Compound  Space group  Theory  Result  expt.
(102) Ru3Si surface  P4/mmm  DFT-r2SCAN  E_ads(F) from r2SCAN -0.69 eV  -
ScZr2Rh2  I4/mmm  DFT-r2SCAN  volume per atom 18 Å3/atom  -
AgSbS2  Pnma  DFT-HSE06  calculated lowest direct bandgap 1.20 eV  AgSbS2 (miargyrite, monoclinic, Cc): band gap = 1.72 eV (powder, diffuse reflectance spectroscopy)
Mg9In2O12  C2/m  DFT-HSE06  calculated energy band gap 3.8 eV  -
Cs12SiTe3F10  Im-3m  DFT-HSE06  magnetic moment 0.0 μB/atom  -
KBa2AlO4  Pnma  DFT-r2SCAN  bulk modulus 67 GPa  -
In7Ga8Al16IrO48  P1  DFT-HSE06  calculated energy gap including spin-orbit interaction 2.41 eV; mass density 4.91 g cm⁻³; energy above the convex hull of competing phases 107 meV per atom  -
Nb4RuPt3  I4/mmm  DFT-r2SCAN  volume per atom 16 Å3/atom  -
HfAu  Cmcm  DFT-r2SCAN  magnetic moment 0.0 μB/atom  -
(111) CaMnB2O6 surface  C2/c  DFT-r2SCAN  E_ads (H2O, metal/metalloid ion site) -0.84 eV; E_ads (NH3, metal/metalloid ion site) -1.03 eV; cation-site adsorption energy of H2O relative to that of NH3 0.19 eV  -
InBO3  C2  DFT-r2SCAN  volume per atom 10 Å3/atom  InBO3 (R-3c): volume = 10.36 Å³/atom (296 K, diffraction)
NaSr3BiSe2  C2  DFT-r2SCAN  E_f -1.6 eV atom⁻¹  -